Simulation summary

With HSE, we obtain for LaTaO4 (C2/c) a clamped-ion dielectric permittivity ε(∞) of 4.07, a lowest zone-center optical phonon frequency of 100 1/cm and a highest Γ-point phonon frequency including LO–TO splitting of 833 1/cm. In experiments on LaTaO4 (monoclinic P21/c), the electronic permittivity is 4.63 (ceramic, 300 K, infrared reflectivity fit). Calculations on KTiIO6 (No. 149) with r2SCAN+rVV10 yield a shear modulus of 28 GPa and an E-modulus of 73 GPa. Calculations on a neutral N vacancy in Ti4TaW5N10 (Cm) (N-rich) with r²SCAN yield a formation enthalpy of 1.59 eV. With r²SCAN, we obtain for a (0001)-oriented surface of VZn3Ga3 (No. 166) a vacuum work function of 4.14 eV.